Simulation summary

We ran LDA on CeOTe in #156 and found that its magnetization M is 0.0 μB/atom.
We ran PBEsol on TiCrCN in #160 (-2% (0001) biaxial strain) and found that its volume per atom is 9 Å3/atom.
We ran PBEsol on Co3NiSi4 in R3 (on the lattice of Co3PtSi4) and found that its mean nearest-neighbour distance is 2.343 Å and its mean bond length between the Ni site and its 13 nearest neighbours is 2.581 Å.
When TaNbO5 in I4mm is calculated with PBE0@PBE, the calculated minimum direct band gap is 3.833 eV.
We ran LDA on ZnHgSeTe in #160 and found that its wavenumber of the lowest-lying optical phonon at the Brillouin zone centre (negative if imaginary) is 30.77 cm^-1.
Experimentally, CdS (P63mc) has a volume of 25.12 Å³/atom (diffraction). When wurtzite CdS in #186 is calculated with SevenNet-0 (machine-learned potential), the volume per atom is 26 Å3/atom.
In experiments on InN (P63mc), the volume is 15.39 Å³/atom (diffraction). We ran PBE on rock salt InN in #225 and found that its volume per atom is 13 Å3/atom.
When W3NbS4Te4 in P3m1 (+1.2% biaxial strain in the (0001) plane) is calculated with r2SCAN+D3(BJ), the strain energy is 3.776 meV atom⁻¹ and the mean in-plane stress (negative in compression) is 2.437 GPa.
When MoTaS2Se2 in #156 is calculated with rev-vdW-DF2 (remark: doubtful: it includes the strain energy of another functional's geometry), the ΔEf is -0.9 eV per atom.
When AlB3N2As2 in P3m1 (at 1 GPa) is calculated with MS2, the calculated energy gap is 0.0 eV.
When AgYLiP2 in #47 (uniaxial [010] strain of +2%, laterally clamped) is calculated with vdW-DF-cx, the calculated energy gap is 0.0 eV.
When Li5PS4Cl2 in #38 (-1.5% [010] uniaxial strain) is calculated with TPSS, the calculated minimum direct band gap is 3.012 eV.
We ran SevenNet-l3i5+D3(BJ) (machine-learned potential) on AlGaCu2O4 in #10 and found that its wavenumber of the lowest-lying optical phonon at the Brillouin zone centre (negative if imaginary) is 20.86 cm^-1.
We ran r²SCAN on ordered Sn0.5Si0.5O2 in #3 (-1% [010] uniaxial strain) and found that its longest Si bond length in the first coordination shell is 1.645 Å and its strain averaged over the two transverse directions is 0.198 %.
We ran HSE06@PBE on Ge4S2SeTe in Pm (+2% biaxial strain in the (001) plane, other dimensions held) and found that its calculated minimum direct band gap is 1.260 eV.
When AsI3 in P63 is calculated with HSE06@PBE, the calculated minimum direct band gap is 2.765 eV.
When Sn2FeNaO6 in #15 (nonmagnetic calculation) is calculated with r²SCAN, the volume per atom is 12 Å3/atom.
We ran PBE on Sc3AlN4 in C2/m and found that its calculated minimum direct band gap is 1.334 eV.
We ran r2SCAN+D3(BJ) on NbSr3LiO6 in #167 and found that its C33 is 188.3 GPa, its C44 is 44.75 GPa, its isotropic Poisson ratio (VRH) is 0.281, its polycrystalline longitudinal elastic wave velocity vl is 5.943 km s⁻¹, its vt (polycrystal) is 3.280 km s⁻¹ and its Debye temperature from elastic constants is 452.6 K.
We ran PET-OMAD-S (machine-learned potential) on NiPd4Pt3Si8 in #6 (at 9 GPa) and found that its volume per atom is 14 Å3/atom.
When SnTiC2 in R-3m (at 1.5 GPa) is calculated with WC, the average DOS within approximately ±0.2 eV of the Fermi level is 0.211 states/eV per atom and the ⟨vF⟩ is 5.118 10⁵ m/s.
When SnSe in #194 is calculated with PBEsol, the average DOS within approximately ±0.2 eV of the Fermi level is 0.212 states/eV per atom and the ⟨vF⟩ is 6.420 10⁵ m/s.
When β-ReCl4 in #13 is calculated with PBE+D3(BJ), the longest Cl bond length in the first coordination shell is 2.464 Å.
We ran PBEsol on SnZrBa2O6 in #225 (remark: doubtful) and found that its wavenumber of the lowest-lying optical phonon at the Brillouin zone centre (negative if imaginary) is 58.26 cm^-1.